hybrid DFT (HSE06) gives a neutral selenium vacancy (VSe) (5-fold site) in monoclinic KRbSe5 (Cm, No. 8) (simulation box of 28 atoms) a calculated largest E_g near the Fermi energy of 1.719 eV and a calculated energy separation between the highest filled and lowest empty states of 1.719 eV. As measured, TaGaO4 (P2/c) has a band gap of 4.61 eV (powder, diffuse reflectance). DD-RSH-CAM predicts that wolframite-type TaGaO4 (P2/c, No. 13) has a calculated largest E_g near the Fermi energy of 6.402 eV and a calculated energy separation between the highest filled and lowest empty states of 6.402 eV. HISS gives a sulfur dopant on an oxygen site (SO) (site 2 of 4) in monoclinic MnBa2O3 (C2/c, No. 15) (1 of 12 replaced) (remark: not the ground state) a calculated largest E_g near the Fermi energy of 3.495 eV, a calculated energy separation between the highest filled and lowest empty states of 3.495 eV, a total spin moment m_s of the cell of 20 Bohr magnetons and a highest spin magnetic moment among all atomic sites of 4.226 Bohr magnetons. HISS predicts that an arsenic dopant on a nitrogen site (AsN) in rhombohedral AlGa3N3P (R3m, No. 160) (16.7% As substitution) has a calculated largest E_g near the Fermi energy of 0.397 eV and a calculated energy separation between the highest filled and lowest empty states of 0.397 eV. B3PW91 predicts that a neutral yttrium vacancy (VY) in rhombohedral YLiPo2 (R-3m, No. 166) (simulation box of 28 atoms) has a calculated largest E_g near the Fermi energy of 1.118 eV and a highest spin magnetic moment among all atomic sites of 0.173 Bohr magnetons. rev-vdW-DF2 gives trigonal SnPb5S5Se (P3m1, No. 156) a calculated largest E_g near the Fermi energy of 0.282 eV and a calculated energy separation between the highest filled and lowest empty states of 0.282 eV. DFT (r2SCAN) gives a neutral Mg vacancy (site 2 of 2) in Sr2Mg2Sb3 (P-1) (28-atom cell) a calculated largest E_g near the Fermi energy of 0.676 eV and a calculated energy separation between the highest filled and lowest empty states of 0.000 eV. DFT-PBEsol predicts that a neutral Cl vacancy in Cs2NaYCl6 (Fm-3m) (30-atom cell) has a calculated largest E_g near the Fermi energy of 3.887 eV and a calculated energy separation between the highest filled and lowest empty states of 0.472 eV. PBEsol0 gives trigonal ordered WSSe0.5Te0.5 (P3m1, No. 156) a calculated largest E_g near the Fermi energy of 1.001 eV and a calculated energy separation between the highest filled and lowest empty states of 1.001 eV. DFT (r2SCAN) predicts that a tin dopant on a tantalum site (SnTa) in monoclinic TaMg2N3 (C2/m, No. 12) (1 of 6 replaced) has a calculated largest E_g near the Fermi energy of 1.886 eV and a calculated energy separation between the highest filled and lowest empty states of 0.000 eV. As measured, undoped MoNiO4 (C2/m) has a band gap of 2.0 eV. hybrid DFT (HSE06) gives a niobium dopant on a molybdenum site (NbMo) (site 2 of 2) in alpha-MoNiO4 (25% Nb substitution) a calculated largest E_g near the Fermi energy of 2.593 eV, a calculated energy separation between the highest filled and lowest empty states of 0.740 eV, a total spin moment m_s of the cell of 7 Bohr magnetons and a highest spin magnetic moment among all atomic sites of 1.736 Bohr magnetons. As measured, undoped AlN (phase not stated) has a band gap of 6.2 eV (extrapolated to 0 K, Varshni fit). B1WC gives As substituting for N in AlN (Fm-3m) (1 in 27) a calculated largest E_g near the Fermi energy of 4.403 eV and a calculated energy separation between the highest filled and lowest empty states of 4.403 eV. In experiments on undoped CdCu2SiS4 (Pmn21), the optical gap is 2.52 eV (at an unstated temperature, by diffuse reflectance spectroscopy). TASK predicts that a zirconium dopant on a copper site (ZrCu) in wurtz-stannite CdCu2SiS4 (25% Zr substitution) has a calculated largest E_g near the Fermi energy of 0.414 eV and a calculated energy separation between the highest filled and lowest empty states of 0.414 eV. WC gives ScInGa2N4 (R-3m) a calculated largest E_g near the Fermi energy of 1.209 eV and a calculated energy separation between the highest filled and lowest empty states of 1.209 eV. hybrid DFT (HSE06) gives H substituting for O (site 2 of 5) in Ba2TiSnO6 (Pmm2) (16.7% H) a calculated largest E_g near the Fermi energy of 2.064 eV and a calculated energy separation between the highest filled and lowest empty states of 0.000 eV. DFT (r2SCAN) gives orthorhombic ordered CdS0.5Se0.5 (Pmm2, No. 25) a calculated largest E_g near the Fermi energy of 1.110 eV and a calculated energy separation between the highest filled and lowest empty states of 1.110 eV. TASK gives Cd2HgS2Se (I-4m2) a calculated largest E_g near the Fermi energy of 1.496 eV and a calculated energy separation between the highest filled and lowest empty states of 1.496 eV. hybrid DFT (HSE06) predicts that trigonal CoSrO6At (P312, No. 149) has a calculated largest E_g near the Fermi energy of 2.331 eV and a calculated energy separation between the highest filled and lowest empty states of 2.331 eV. DFT (r2SCAN) gives a cobalt dopant on a manganese site (CoMn) in tetragonal MnRb3H5 (I4/mcm, No. 140) (1 of 4 replaced) (remark: not the ground state) a calculated largest E_g near the Fermi energy of 2.072 eV and a calculated energy separation between the highest filled and lowest empty states of 2.072 eV. Experimentally, MoSSe (Janus 1H monolayer, P3m1) has an optical gap of 1.75 eV (monolayer, 77 K, photoluminescence). HSE06+D3(BJ) gives orthorhombic MoSSe (Pmma, No. 51) a calculated largest E_g near the Fermi energy of 1.306 eV and a calculated energy separation between the highest filled and lowest empty states of 1.306 eV. hybrid DFT (HSE06) predicts that a molybdenum dopant on a chromium site (MoCr) (6-fold site) in triclinic AgCr3O8 (P-1, No. 2) (1 of 9 replaced) has a calculated largest E_g near the Fermi energy of 1.098 eV, a calculated energy separation between the highest filled and lowest empty states of 0.895 eV, a total spin moment m_s of the cell of 9 Bohr magnetons and a highest spin magnetic moment among all atomic sites of 2.560 Bohr magnetons. Measurements on GeS2 (amorphous) find an optical gap of 3.07 eV (298 K, Tauc gap). DD-r2SCANH gives GeS2 (Pc) a calculated largest E_g near the Fermi energy of 4.279 eV and a calculated energy separation between the highest filled and lowest empty states of 4.279 eV. hybrid DFT (HSE06) gives Ru substituting for In in delafossite CuInO2 (R-3m) (1 in 7) a calculated largest E_g near the Fermi energy of 1.800 eV, a calculated energy separation between the highest filled and lowest empty states of 1.800 eV, a total spin moment m_s of the cell of 1 Bohr magnetons and a highest spin magnetic moment among all atomic sites of 0.896 Bohr magnetons. DFT-PBEsol gives the neutral hydrogen interstitial (H_i) in rhombohedral ZrCaN2 (R-3m, No. 166) (simulation box of 28 atoms) a calculated largest E_g near the Fermi energy of 0.411 eV and a calculated energy separation between the highest filled and lowest empty states of 0.000 eV.